Calculated properties

Compound	Symmetry	Case	Method	Remark	V/N [Å3/atom]	experimental value
rhombohedral Ag$_{3}$TiF$_{7}$	#160	-2% uniaxial strain along [11-20]	PET-MAD-S 1.6 (machine-learned potential)	-	13	-
Y2RuNi	P4/mmm	-	HSE06 hybrid DFT	-	19	-
rhombohedral BaCu$_{2}$Al	#166	-	PBEsol+D3(BJ)	-	21	-
HfPtPdCu	I-4m2	+0.8% biaxial strain in the (001) plane	r2SCAN meta-GGA	-	15	-
monoclinic Ti$_{3}$Se$_{2}$S$_{4}$	#12	at 4 GPa	BEEF-vdW	-	19	-
monoclinic Cu$_{2}$Al$_{2}$Te$_{3}$Se	#5	-	r²SCAN+D3(BJ)-ATM	-	26	-
Ca2PdCu	Fm-3m	-	r2SCAN meta-GGA	-	22	-
SnGeAs2	I-42d	-	r2SCAN meta-GGA	doubtful: it relaxed to a cell whose proportions differ from the given one's by over 8%	26	-
NaCl-type magnesium selenide	-	-1.5% uniaxial strain along [111]	OFR2	-	20	-
tetragonal LaVO4	I41/amd	at 4.5 GPa	TPSS	-	15	LaVO4 (P21/c) at ambient pressure: volume = 13.91 Å³/atom (diffraction)
rhombohedral Y$_{2}$VAu$_{3}$	#166	-	DFT (PBEsol)	-	20	-
rhombohedral WMoO$_{6}$	#160	at 6 GPa	MACE-MPA-0 (machine-learned potential)	-	14	-